DFT results

## tetragonal CaScSe2 (space group P4/nmm, #129), (100) slab, 9.9-Å-thick slab
PBEsol results
γ_surf: 0.86 J/m²

## D019 Ti3Sn (space group P6_3/mmc, #194), silver on the tin site (AgSn), doped with 25% silver
HSE06 results
remark: doubtful: the average over energy may be far from the value at the Fermi level itself, and can even change the other way
average DOS within approximately ±0.4 eV of the Fermi level: 0.644 states/eV per atom

## TaMoB, (001) film, ≈8-Å-thick layer, indices in the ordered crystal's lattice basis
r2SCAN results
theoretical electronic band gap: 0.00 eV

## rhombohedral Al6C3N2 (space group R-3m, #166), rhenium on the aluminum site (ReAl) (next to 1 N), 1 out of 24
HSEsol results
remark: doubtful: the result may have an error that comes from the set-up or the analysis
largest local magnetic moment (spin contribution): 0.054 μB

## orthorhombic Sr3Ag9Zn2 (space group Immm, #71), calcium on the strontium site (CaSr) (16-fold site), doped with 11.1% calcium
PBEsol results
average DOS within approximately ±0.4 eV of the Fermi level: 0.381 states/eV per atom

## tetragonal Ru6IrAg (space group P4/mmm, #123), neutral vacancy on the iridium sublattice (VIr), 32-atom simulation cell, with respect to the elemental phases
HSE06 results
remark: doubtful: it includes the strain energy of another functional's geometry
E_form: 4.46 eV

## CTa2, (11-20) film, about 8 Å thick, with Sc for the outermost Ta
PBEsol results
average DOS within approximately ±0.2 eV of the Fermi level: 0.868 states/eV per atom

## trigonal PtAgBi2 (space group P-3m1, #164), (10-10) slab, 11.5-Å-thick slab
PBEsol results
γ_surf: 0.70 J/m²

## NiAl2, (100) film, thickness ≈ 8 Å, indexed as {100} in the underlying tetragonal cell, Ga substituted for the outermost Al
optB88-vdW results
work function: 4.60 eV

## YIrSi (space group Pnma), (010) surface, 6.3 Å film
r²SCAN+SOC results
average DOS within approximately ±0.2 eV of the Fermi level: 0.559 states/eV per atom

## Pt2GeBi (space group Pbcm), (010) surface, 10.9 Å film
HSE12 results
average DOS within approximately ±0.2 eV of the Fermi level: 0.391 states/eV per atom

## BaMgO2 (space group P3121)
WC results
volume per atom: 17.0 A^3/atom

## monoclinic WSeTe (space group C2/m, #12)
vdW-DF results
theoretical electronic band gap: 0.00 eV

## monoclinic Au7Ag5 (space group C2/m, #12), neutral vacancy on the silver sublattice (VAg) (next to 2 Ag and 10 Au), 36-site supercell
r2SCAN results
average DOS within approximately ±0.4 eV of the Fermi level: 0.252 states/eV per atom

## B6N3P2As (space group P3m1), neutral N-on-P antisite (site 2 of 2), 48-atom cell, from the pure elements
r2SCAN results
E_form: -1.02 eV

## AgSO4 (space group I-4), (100) surface, 11.7 Å film
LDA results
remark: doubtful: it includes the strain energy of another functional's geometry
γ_surf: 0.26 J/m²

## tetragonal HfZr4Zn (space group P4/mmm, #123), (110) slab, 8.9-Å-thick slab
LDA results
average DOS within approximately ±0.2 eV of the Fermi level: 1.521 states/eV per atom

## monoclinic K2Rh2SeS3 (space group Cm, #8)
HSE06 results
volume per atom: 20.8 A^3/atom

## monoclinic HfZrTa2Se8 (space group C2/m, #12), sheet, 2 monolayers
optB88-vdW results
theoretical electronic band gap: 0.00 eV

## quadruple perovskite CaPd3V4O12, molybdenum on the vanadium site (Mo(V)), 1 out of 8
r2SCAN results
substitution energy: 1.47 eV

## rhombohedral AgAlSe2 (space group R-3m, #166), (10-10) slab, 6.4-Å-thick slab
PBEsol results
theoretical electronic band gap: 0.00 eV
expt.: bulk AgAlSe2 (I-42d): band gap 2.5 eV

## orthorhombic LaAuS2 (space group Pmma, #51), (001) slab, 5.8-Å-thick slab
PBEsol results
E_vac − E_CBM: 3.30 eV

## ZrTaSn2Se8 (space group P2/m), sheet, 1 layer
r²SCAN+D3(BJ) results
average DOS within approximately ±0.2 eV of the Fermi level: 0.158 states/eV per atom

## trigonal HfZrS3Te (space group P-3m1, #164), neutral vacancy on the zirconium sublattice (VZr), 36-atom simulation cell, with respect to the elemental phases
HSE06+D3(BJ) results
remark: doubtful: it includes the strain energy of another functional's geometry
E_form: 5.42 eV

## tetragonal NbAu4 (space group I4/m, #87), (100) slab, 9.6-Å-thick slab
PBEsol+DMFT results
largest local d moment surviving at long times in the paramagnet: 0.650 μB
maximum instantaneous local moment of a d shell: 1.925 μB
m*/m_band: 1.287

## SrCF (space group C2/m), (010) surface, 4.1 Å film
HSEsol results
E_vac − E_VBM: 5.78 eV

## triclinic Ag13In2 (space group P-1, #2)
TM results
remark: doubtful: it includes the strain energy of another functional's geometry
E_form: -0.04 eV/atom

## Mn3Ge2 (space group R-3m), (10-11) surface, 4.2 Å film
r2SCAN results
net magnetization: 2.22 Bohr magnetons per atom

## cubic CuPtSb (space group F-43m, #216), (110) slab, 6.4-Å-thick slab
r2SCAN results
γ_surf: 0.93 J/m²

## tetragonal Mg4Ag5Sn (space group P4/mmm, #123), (110) slab, 4.8-Å-thick slab
r²SCAN+D3(BJ)-ATM results
work function: 3.93 eV

## Ba2SrPbO5 (space group P-42m)
r2SCAN results
remark: doubtful
hole effective mass (harmonic mean over directions): 1.311 m0

## hexagonal ordered Hf0.5Zr0.5N (space group P6_3/mmc, #194), (11-20) slab, 4.8-Å-thick slab
HSE06 results
average DOS within approximately ±0.2 eV of the Fermi level: 0.263 states/eV per atom